AgAlSeS (space group I212121), ε_biax = -2% in the (001) plane by HSE06 -> calculated band gap 2.73 eV
rock salt strontium sulfide by PBEsol -> calculated band gap 2.29 eV [expt.: band gap = 4.1 eV]
SnO2 (tin dioxide) (space group P42/nmc) by GW (G0W0@LDA) -> calculated band gap 2.01 eV [expt.: SnO2 (P42/mnm): band gap = 3.6 eV (bulk)]
InN (indium nitride) (space group F-43m), P = 4.5 GPa by HSE06 -> calculated band gap 0.53 eV [expt.: InN (zincblende, F-43m) at ambient pressure: band gap = 0.61 eV (direct)]
RuTiV2O8 (space group Imm2) by PBE -> calculated band gap 0.00 eV
calcite-type GaBO3 (space group R-3c), +2.4% biaxial strain in the (0001) plane, other dimensions held by HSE06@PBE -> calculated band gap 5.36 eV
ordered Cd0.5Hg0.5Te (space group Pmn21) by PBE -> calculated band gap 0.00 eV
PbSnNSb (space group P3m1) by PBE -> calculated band gap 0.00 eV
ordered Ba0.5Sr0.5TiO3 (space group Pm), P = 4 GPa by PBE0 -> calculated band gap 4.23 eV [expt.: Ba0.5Sr0.5TiO3 (alloy, Pm-3m): optical gap = 3.96 eV (film)]
Ta5NbN6 (space group P-62m) by rSCAN -> calculated band gap 0.00 eV
2H-lead iodide, ε_biax = -1.2% in the (0001) plane by GW (G0W0@PBE) -> calculated band gap 3.03 eV [expt.: unstrained PbI2 (P-3m1): band gap = 2.5 eV (earlier measurements by other methods)]
TaSTe (space group P-6m2) by LDA (VWN) -> calculated band gap 0.00 eV